First-principles data

Br6Hg2KNa(11-20) surface (space group R-3), 3.6 Å thick by HSE12+SOC => calculated smallest direct gap 4.356 eV
Cu2HfS3(010) surface (space group P21/m), 7.3 Å thick by HSE06 hybrid DFT => calculated smallest direct gap 2.302 eV
AsHfP(100) surface (space group P4/nmm), 3.6 Å thick by TASK => calculated smallest direct gap 1.003 eV
InGa2AsSb2 (space group Imm2), (100) surface, 8.6 Å film by HSE06 hybrid DFT => calculated smallest direct gap 1.466 eV
O4SnZr (space group C2/c) by HISS => calculated smallest direct gap 6.248 eV
radium oxide(110) surface (space group Fm-3m), 16.0 Å thick by N12-SX => calculated smallest direct gap 2.176 eV
S3Sb4Se3 (space group Pmc21), sheet, 2L by rev-vdW-DF2 => calculated smallest direct gap 0.983 eV [measured: S3Sb4Se3 (alloy, Pnma): band gap 1.33 eV (nanostructure, optical absorption)]
CaSn2Br6 (space group C2/m), sheet, 3 layers by DFT-LDA => calculated smallest direct gap 2.335 eV
Ba2Cl2PTl(11-20) surface (space group P-6m2), 4.4 Å thick by GLLB-SC => calculated smallest direct gap 1.990 eV
KSnFBr2 (space group P21/m), sheet, 2 layers by SCAN => calculated smallest direct gap 3.431 eV
Be3ZnCd2Se3Te3 (space group P31m), (10-10) surface, 12.2 Å film by HSE06 hybrid DFT => calculated smallest direct gap 2.682 eV
AsAuSr(110) surface (space group I41md), 7.7 Å thick by DFT (PBEsol) => calculated smallest direct gap 0.503 eV
AsB4P2Sb(11-20) surface (space group R3m), 6.7 Å thick by HSE06 hybrid DFT => calculated smallest direct gap 1.396 eV
K2TeSe3 (space group P21/c) by HSE06 hybrid DFT => calculated smallest direct gap 2.789 eV
LuS3Y (space group Cmcm) by mBEEF => calculated smallest direct gap 1.738 eV
As2Ba4O(100) surface (space group I4mm), 10.1 Å thick by SCAN+rVV10 => calculated smallest direct gap 0.657 eV